Computed values

r²SCAN+D3(BJ) run on AuSCl (space group P-1) finished: volume = 23.7 Å^3/atom
MACE-MPA-0 (machine-learned potential) run on Pd3Cs2Se4 (space group Fmmm) finished: volume = 30.2 Å^3/atom
SevenNet-l3i5 (machine-learned potential) run on NbHfTa2C2 (space group P-1) finished: volume = 14.7 Å^3/atom
DFT-PBEsol run on Ca2Zn3Al (space group Cm) finished: volume = 20.6 Å^3/atom
DFT-PBEsol run on NiVTi2 (space group P4/mmm) finished: volume = 13.8 Å^3/atom
r²SCAN+D3(BJ) run on Bi3SbSe4Te2 (space group Cm) finished: volume = 30.4 Å^3/atom
DFT-HSE06 run on AlPdPtMg (space group F-43m) finished: volume = 14.8 Å^3/atom
SevenNet-l3i5 (machine-learned potential) run on RhPbF6 (space group R-3) finished: volume = 16.6 Å^3/atom
HISS run on Ga2Au2S3Se (space group C2) finished: volume = 21.7 Å^3/atom
HSE06+D3(BJ) run on Se (space group P42/mnm) finished: volume = 24.9 Å^3/atom; vs experiment: Se (P21/c): volume 30.28 Å³/atom (diffraction)
PET-OMAD-S (machine-learned potential) run on Ba2SeTe (space group R-3m) finished: volume = 38.4 Å^3/atom
r²SCAN-L run on delafossite GaCuO2 finished: volume = 11.1 Å^3/atom; vs experiment: volume 11.32 Å³/atom (diffraction)